Calculated properties

GGA-PBEsol run on trigonal TaWN (space group P3m1) finished: elastic Debye temperature = 356.4 K
PET-MAD-S 1.6 (machine-learned potential) run on cubic titanium(IV) carbide (TiC) (space group Fm3̄m), in the unit cell of ZrC finished: longitudinal speed of sound in a polycrystal = 7.710 km/s, transverse speed of sound in a polycrystal = 4.833 km/s, elastic Debye temperature = 670.9 K
GGA-PBEsol run on rock-salt calcium monotelluride (space group Fm3̄m), P = 6 GPa finished: mean lattice thermal conductivity at 300 K = 32.52 W/(m K), mean lattice thermal conductivity at 300 K with a single isotope of each element = 36.27 W/(m K)
LDA run on tetragonal NiCuAl₂ (space group P4/mmm) finished: computed band gap = 0.00 eV
GGA-PBEsol run on rhombohedral potassium metaniobate finished: bulk modulus = 134 GPa; vs experiment: KNbO3 (orthorhombic, Amm2): bulk modulus = 143 GPa (300 K, isothermal, Murnaghan fit to 12 GPa, high-pressure X-ray diffraction)
GGA-PBEsol run on rock-salt tantalum(IV) carbide (space group Fm3̄m) finished: density = 14.65 g/cm³, mean distance to the nearest neighbour = 2.220 Å, lattice constant a = 4.440 Å, mean distance from Ta to its 6 nearest neighbours = 2.220 Å; vs experiment: density = 14.5 g/cm³ (fcc), a = 4.454 Å (NaCl type, powder, 300 K, X-ray diffraction)
GGA-PBE run on FeAg3 (space group Pm-3m) (remark: not the ground state) finished: net magnetic moment = 0.74 μB/atom
PET-OMAD-S (machine-learned potential) run on TiCuIrAl (space group F-43m) finished: shear modulus (Hill average) = 46.58 GPa, Young's modulus (Hill average) = 128.6 GPa, elastic constant C11 = 198.2 GPa, elastic constant C12 = 169.0 GPa, elastic constant C44 = 95.98 GPa, Poisson's ratio (Hill average) = 0.380
GGA-PBEsol run on rhombohedral zinc germanium dinitride (ZnGeN₂) (space group R3̄m), (0001) plane strained biaxially by +1% finished: bulk modulus = 201 GPa
LDA run on NbFeSb (space group F-43m), at 6 GPa finished: volume = 16.2 Å³/atom
optB86b-vdW run on face-centered cubic metallic silver finished: volume = 17.1 Å³/atom; vs experiment: volume = 17.05 Å³/atom (293 K, diffraction)
GGA-PBEsol run on cubic Ti₃InN (space group Pm3̄m) finished: longitudinal speed of sound in a polycrystal = 5.790 km/s, transverse speed of sound in a polycrystal = 2.314 km/s, elastic Debye temperature = 321.6 K
WC run on rhombohedral MoSiC₂ (space group R3m) (remark: doubtful: it includes the strain energy of another functional's geometry) finished: formation energy = 0.27 eV/atom
GGA-PBE run on trigonal ordered Cd₀.₅Zn₀.₅Se (space group P3m1) finished: volume = 26.5 Å³/atom
GW (G0W0 from PBE) run on rock-salt NaCl (space group Fm3̄m), P = 4 GPa finished: computed smallest direct gap = 8.580 eV; vs experiment: NaCl (Fm-3m) at ambient pressure: band gap = 9.1 eV
PBE0@PBE run on cubic gallium monoarsenide finished: computed band gap = 1.90 eV; vs experiment: band gap = 1.42 eV (sphalerite, 298 K)
GGA-PBEsol run on InAl2As2Sb (space group I-4m2) finished: computed smallest direct gap = 0.621 eV
PET-OMAD-S (machine-learned potential) run on Nb2TiC3 (space group Immm) finished: formation energy = -0.76 eV/atom
GGA-PBE run on C (space group Fd-3m), +1.6% biaxial strain in the (001) plane finished: volume = 5.9 Å³/atom; vs experiment: unstrained C (Fd-3m): volume = 5.67 Å³/atom (diffraction)
PET-OMAD-S (machine-learned potential) run on LaPb3Te4 (space group Pm-3m) finished: volume = 33.8 Å³/atom
r²SCAN run on Ti₂CSn MAX phase finished: density of states within about 0.2 eV of the Fermi level = 0.435 states/eV per atom
PET-OMAD-S (machine-learned potential) run on rhombohedral ordered Ga₀.₂₅Sc₀.₂₅In₀.₅N (space group R3̄m) finished: shear modulus (Hill average) = 95.25 GPa, Young's modulus (Hill average) = 244.4 GPa, elastic constant C11 = 327.1 GPa, elastic constant C12 = 148.2 GPa, elastic constant C13 = 95.24 GPa, elastic constant C33 = 356.5 GPa
GGA-PBEsol run on wurtzite cadmium(II) selenide (space group P6₃mc), P = 1.5 GPa finished: volume = 27.5 Å³/atom; vs experiment: CdSe (P63mc) at ambient pressure: volume = 28.05 Å³/atom (diffraction)
GGA-PBEsol run on hexagonal tantalum monophosphide (TaP) (space group P6̄m2) finished: density = 11.36 g/cm³, mean distance to the nearest neighbour = 2.519 Å, lattice constant a = 3.284 Å, lattice constant c = 3.318 Å, mean distance from the Ta site to its 6 nearest neighbours = 2.519 Å; vs experiment: TaP (α): density = 11.04 g/cm³ (X-ray)